DFT results

NbRe2Se2Te4 in P3m1 by optPBE-vdW → mean atomic volume 26.2 A^3/atom
C16H4Br4N4 in P-1, +3.6% biaxial strain in the (100) plane, other dimensions held by rVV10 → computed electronic band gap 1.55 eV
Cu2MnSbS4 in Fmm2, spins 120° spiral by HSE06 → net magnetization 0.00 Bohr magnetons per atom
orthorhombic ZnCoO2 in Pmmm by EV93 → largest single-site spin moment (m_max) 2.448 μB
RbUO3Cl in P21/m by revTPSS (remark: doubtful: it includes the strain energy of another functional's geometry) → formation enthalpy -2.64 eV per atom
Sc2MoS in R-3m by r2SCAN → formation enthalpy -0.76 eV per atom
Ba2CdReO6 in Fm-3m by AM05 → mean atomic volume 14.5 A^3/atom
monoclinic ZrTiVS6 in Cm by r2SCAN+D3(BJ) → formation enthalpy -1.47 eV per atom
trigonal Co2PdSi2 in P3m1, with the lattice vectors of Co2NiSi2 by PBEsol → net magnetization 0.24 Bohr magnetons per atom
γ-SeO2 in Pmc21 by r2SCAN+D3(BJ) → hole effective mass (harmonic mean over directions) 2.697 mₑ
monoclinic Cr2W5 in C2/m, under biaxial strain of -2.4% in the (010) plane by r2SCAN → a 9.513 Å, cell length b 3.152 Å, unit-cell parameter c 6.750 Å, calculated density 16.97 g/cc, avg. NN distance rNN 2.624 Å, min. W–1NN distance 2.612 Å
rhombohedral Zr6Mo in R-3 by r2SCAN → calculated density 6.951 g/cc, avg. NN distance rNN 2.819 Å, a 13.01 Å, unit-cell parameter c 3.147 Å, mean Mo-site bond distance (CN = 8) 2.901 Å
tetragonal K2BaPtO4 in I-4m2 by r2SCAN → mean atomic volume 17.4 A^3/atom
rhombohedral Ge6PbSe8 in R-3 by r2SCAN+rVV10 → mean atomic volume 25.9 A^3/atom
rhombohedral CB4Cl6O in R3m, under 1.5 GPa pressure by B1WC → computed electronic band gap 5.28 eV
monoclinic MgAl2Nb6C3 in Cc by PBEsol → formation enthalpy -0.50 eV per atom
B2NSb, 2D slab, +1.5% equibiaxial in-plane strain by PBE0@PBE → CBM depth below vacuum 3.68 eV
orthorhombic Cu2SiSe3 in Cmc21 by LDA → formation enthalpy -0.27 eV per atom
orthorhombic MgTiZnGa in Pmmm by PBEsol → a 3.793 Å, cell length b 3.996 Å, unit-cell parameter c 4.161 Å, calculated density 5.458 g/cc, avg. NN distance rNN 2.755 Å
Ru3MoN2 in P3m1, on the lattice of Ta3MoN2 by r2SCAN+rVV10 (remark: doubtful: a control may not isolate what it is meant to, or may not be quite as described) → average DOS within approximately ±0.2 eV of the Fermi level 0.663 states/eV per atom
CdSe in P42/mnm, +1.5% biaxial strain in the (100) plane by PET-OMat-S (machine-learned potential) → mean atomic volume 31.7 A^3/atom; vs experiment: unstrained CdSe (P63mc): volume 28.05 Å³/atom (diffraction)
orthorhombic Li2AgTaSe2S2 in Fmm2 by HSE06 → a 8.234 Å, cell length b 8.314 Å, unit-cell parameter c 11.22 Å, calculated density 4.537 g/cc, avg. NN distance rNN 2.395 Å
tetragonal CdTiN2 in I41/amd by PBEsol → wavenumber of the lowest-lying optical phonon at the Brillouin zone centre (negative if imaginary) -351.5 cm-1
orthorhombic WRh in Amm2 by HSE06 → average DOS within approximately ±0.4 eV of the Fermi level 0.650 states/eV per atom